First-principles data

Q: What does vdW-DF give for Cd2Al2Se3Te2 [P-3m1]?
A: The atomic volume is 29.8 A^3/atom.

Task: estimate the DFT-r2SCAN result for Si4CSn3 [Pmm2] (-1% biaxial strain in the (001) plane).
Answer: atomic volume 21.7 A^3/atom

Task: estimate the SCAN result for LiAl₂B₆ [P6/mmm, No. 191].
Answer: atomic volume 8.3 A^3/atom

Q: What does rVV10 give for CuSnO₂ [C2/m, No. 12] ((010) biaxial strain, ε = -3%)?
A: The atomic volume is 16.7 A^3/atom.

Task: estimate the MACE-MPA-0 (machine-learned potential) result for RhNi3Cu4 [I4/mmm].
Answer: atomic volume 12.0 A^3/atom

Q: What does DFT-r2SCAN give for CeCo₃B₂ [P6/mmm, No. 191] ((0001) biaxial strain, ε = +3%)?
A: The atomic volume is 11.1 A^3/atom.
Experimentally, unstrained CeCo3B2 (P6/mmm) has a volume of 11.23 Å³/atom (diffraction).

Q: What does DFT-PBEsol give for Pt₂Ni₃ [I4/mmm, No. 139]?
A: The atomic volume is 12.4 A^3/atom.

Task: estimate the PET-OMat-S (machine-learned potential) result for La2YBiTe2 [Imm2] (+1.2% uniaxial strain along [001]).
Answer: atomic volume 33.5 A^3/atom

Task: estimate the MACE-MPA-0 (machine-learned potential) result for CoNi₃Cu₂ [P3m1, No. 156].
Answer: atomic volume 11.3 A^3/atom

Task: estimate the DFT-PBEsol result for Cu₄ZnAl [C2/m, No. 12].
Answer: atomic volume 12.1 A^3/atom

Q: What does BLYP+D3 give for KClF6 [R-3m] (+0.8% biaxial strain in the (11-20) plane)?
A: The atomic volume is 14.9 A^3/atom.

Task: estimate the DFT-PBEsol result for Fe₂B [I4/mcm, No. 140].
Answer: atomic volume 8.6 A^3/atom
Measurements on Fe2B (I4/mcm) find a volume of 9.24 Å³/atom (diffraction).